First-principles data

AlIn₅N₂As₃Sb (P1) by PET-MAD-S 1.6 (machine-learned potential) -> energy of formation -0.2 eV/atom
HfTiO₄ (P2₁), neutral oxygen self-interstitial (Oᵢ), 24-atom cell by DFT (PBEsol) -> largest shift of a host atom 0.603 Å
Bi2Te3-type In₂Te₃ (R-3m) by PBE+D3(BJ) -> energy of formation -0.2 eV/atom; vs measured: In2Te3 (F-43m): formation enthalpy -47.4 kcal/mol (298 K, combustion calorimetry)
Hf₂ZrTiO₈ (Pm), neutral oxygen vacancy (VO) (next to 3 Hf and 1 Zr), 24-atom cell, from the pure elements by MACE-MPA-0 (machine-learned potential) -> defect formation energy 5.9 eV
Sc (Fm-3m) by DFT (PBEsol) -> density of states within about 0.4 eV of the Fermi level 1.795 states/eV per atom, shear modulus (Hill average) 25.75 GPa, Young's modulus (Hill average) 66.74 GPa, elastic constant C11 74.22 GPa, elastic constant C12 44.75 GPa, elastic constant C44 37.41 GPa; vs measured: Sc (P63/mmc): shear modulus 29.1 GPa (CRC handbook value), Young's modulus 75.2 GPa (298 K)
Mg₃Zn₂O₅ (C2/m), (100) surface, 4.4 Å film by PBE+D3(BJ) -> work function 5.3 eV
LaSi2TaO8 (I-4m2) by DFT (PBE) (remark: doubtful) -> mean electron mass 2.25 m_e
LaSc₂S₃ (Immm) by DFT (PBEsol) -> mean distance from Sc to its 6 nearest neighbours 2.650 Å
SrCu2Sb2 (P4/nmm) by DFT (r2SCAN) -> lattice constant a 4.566 Å, lattice constant c 10.77 Å, density 6.776 g/cm³, mean distance to the nearest neighbour 2.784 Å, shortest distance between two atoms 2.567 Å; vs measured: a = 4.516, c = 10.901 Å (CaBe2Ge2-type tetragonal, 300 K, powder XRD)
marcasite-type RuSb₂, neutral ruthenium vacancy (VRu), 24-atom cell, Sb-rich by PET-OMat-S (machine-learned potential) -> defect formation energy 1.2 eV
CoAgAl2 (P4/mmm), (110) surface, 4.1 Å film by DFT (PBE) -> density of states within about 0.2 eV of the Fermi level 0.634 states/eV per atom, largest spin moment on one atom 0.670 μB
Cs₃KCl₄ (Pm-3m) by PET-MAD-S 1.6 (machine-learned potential) -> energy of formation -2.2 eV/atom
P₂TaNbO₈ (Immm) by DFT (PBEsol) -> shear modulus (Hill average) 149.6 GPa, Young's modulus (Hill average) 379.9 GPa, highest zone-centre vibration of the computed cell 812.9 cm⁻¹
ZrTiS₄ (P2₁/m), (010) surface, 7.3 Å film by DFT (PBEsol) -> surface energy 0.7 J/m2
InSbNi₂O₆ (R3) by DFT (PBE) (remark: not the ground state) -> lattice constant a 5.289 Å, lattice constant c 14.17 Å; vs measured: a = 5.216, c = 14.014 Å (ordered corundum derivative (Ni3TeO6 type), powder, hexagonal setting, quoted from earlier experiment)
WGeSi (I4mm), (100) surface, 4.9 Å film by revPBE (remark: doubtful: it includes the strain energy of another functional's geometry) -> surface energy 2.0 J/m2
Ni₄Fe₃Pt (I4/mmm) by DFT (PBEsol) -> density 10.85 g/cm³, mean distance to the nearest neighbour 2.525 Å, lattice constant a 5.050 Å, lattice constant c 7.171 Å, mean distance from Fe to its 12 nearest neighbours 2.528 Å, mean distance from Pt to its 12 nearest neighbours 2.528 Å
In₂AlSb₃ (P3m1), (11-20) surface, 9.1 Å film by PET-OMat-S (machine-learned potential) -> surface energy 0.4 J/m2
antifluorite Rh₂P, neutral rhodium vacancy (VRh), 24-atom cell by DFT (PBE) -> density of states within about 0.4 eV of the Fermi level 0.355 states/eV per atom
Si₂CGe (P3m1) by DFT (LDA) -> density of states within about 0.2 eV of the Fermi level 0.263 states/eV per atom
GaAlAs2 (P2/m), Ge substituting for As (next to 1 Al, 1 As and 2 Ga), 1 in 16 by DFT (r2SCAN) -> lattice constant a 6.966 Å, lattice constant b 4.026 Å, lattice constant c 7.099 Å, mean distance from the doped site to its 4 nearest neighbours 2.455 Å, change in volume per atom 0.018 %
bcc Fe, (111) surface, 4.0 Å film by RPBE -> work function 3.8 eV; vs measured: work function 4.81 eV (bcc, single crystal, (111) face, photoemission)
NiWO4 (P2/c) by PBEsol+U (remark: not the ground state) -> largest spin moment on one atom 1.695 μB; vs measured: ordered moment 2.25 μB (for Ni, by neutron diffraction, on a single crystal)
3R-WS₂, ultrathin sheet, 1 layer by PBE+D3(BJ) -> cleavage energy 0.5 J/m2
SnGe₃ (R3m), germanium-site bismuth (BiGe) (next to 1 Ge and 3 Sn), 1 in 21 by DFT (PBEsol) -> lattice constant a 4.214 Å, lattice constant c 20.72 Å, mean distance from the doped site to its 4 nearest neighbours 2.822 Å, change in volume per atom 3.073 %
3R-MoSe₂ by DFT (PBE) -> computed band gap 0.7 eV; vs measured: MoSe2 (R3m): optical gap 1.54 eV (nanostructure, 1 layer, photoluminescence)
TaWMo (P3m1), (11-20) surface, 11.3 Å film by MACE-MPA-0 (machine-learned potential) -> surface energy 3.0 J/m2
fcc Ca (Fm-3m), (110) surface, 5.9 Å film by PBE+D3(BJ) -> work function 2.8 eV; vs measured: Ca (fcc, Fm-3m): work function 2.9 eV
orthorhombic PtSi (Pnma), (100) surface, 16.8 Å film by DFT (LDA) (remark: doubtful: the k-mesh, or the interpolation on it, may be too coarse) -> density of states within about 0.2 eV of the Fermi level 0.316 states/eV per atom
PtCuAl₄ (R-3m), (11-20) surface, 8.2 Å film by r2SCAN+SOC (remark: doubtful: it includes the strain energy of another functional's geometry) -> surface energy 1.5 J/m2
Mn₂CoNi (P4/mmm), (110) surface, 6.1 Å film by DFT (PBEsol) (remark: doubtful) -> density of states within about 0.2 eV of the Fermi level 1.161 states/eV per atom
WMoSe3Te (P3m1), P substituting for Te (next to 3 W), 16.7% P by PBE+D3(BJ) (remark: doubtful) -> net spin moment of the cell 0.104 μB, largest spin moment on one atom 0.017 μB